formula; space group; case; method; volume [Å³/atom]; lab value
ScMg₄Ni₂; I4/mmm; nonmagnetic calculation; r²SCAN; 17.3; -
FeRh₃Al₄; Im3̄m; -; r²SCAN; 12.8; -
Tb₂NiMnO₆; P2₁/c; -; r2SCAN+U; 10.9; -
ordered Hf₀.₇₅Zr₀.₂₅C; Pm3̄m; -; r²SCAN; 12.6; -
LiFe₆Ge₅; R3̄m; -; r²SCAN; 13.4; volume 13.38 Å³/atom (diffraction)
Rb₂SbF₅; Cmcm; -; r²SCAN; 18.6; -
Cu₂NiSiO₅; C2/m; -; r²SCAN; 11.2; -
SbSiTe₃; R3̄; -; r2SCAN+rVV10; 32.6; -
Ti₃NiAl₂C; Fd3̄m; -; r²SCAN; 13.3; -
RuSn; P2₁3; -; r²SCAN; 17.1; -
ordered CdTe₀.₈Se₀.₂; P3m1; -; r2SCAN+rVV10; 33.3; -
La5Rh15B4; P4/mmm; -; r²SCAN; 15.8; -
CaV3O7; Pnma; -; r2SCAN+U; 13.0; volume 12.98 Å³/atom (100 K, diffraction)
TaWO₅; P1̄; -; r²SCAN; 11.9; -
CuAl3P2Se2; P-4m2; -; r2SCAN+rVV10; 20.9; -
Ti2Ni2In; P42/mnm; -; r2SCAN+rVV10; 14.6; -
Mn₃FeGe₄; R3; -; r²SCAN; 13.6; -
Ag8Se; Cmmm; -; r²SCAN; 18.7; -
Rh₂CrSn; I4/mmm; -; OFR2; 14.8; -
Ba2Ir5B4; Fmmm; -; r²SCAN; 15.2; -
BaRhSn; P21/c; -; r²SCAN; 29.3; -
Hf₂Zr₃In₃; P6₃/mcm; nonmagnetic calculation; r²SCAN; 22.7; -
Y₃CuO; Cmcm; -; r²SCAN; 20.4; -
Ti₃NbAu₂C₂; P3m1; -; r²SCAN; 14.1; -
VO₂; P1̄; -; HSE06; 11.4; VO2 (P21/c): volume 9.84 Å³/atom (diffraction)
ordered GeSe₀.₅S₀.₅; P2₁/m; -; r2SCAN+rVV10; 22.4; -
Ba₂SnSe₃F₂; Pnma; -; r2SCAN+rVV10; 25.3; volume 25.42 Å³/atom (diffraction)
Hf₃Co₈Ga; R3m; -; r²SCAN; 13.2; -
RbTmW2O8; P-3m1; -; HSE06; 20.2; -
NiTiTeO6; R3; -; r2SCAN+U; 11.2; -
V₃C₂; Immm; -; r²SCAN; 10.4; -
Na₂Cu₅Si₄O₁₄; P1̄; -; r2SCAN+U+rVV10; 11.4; -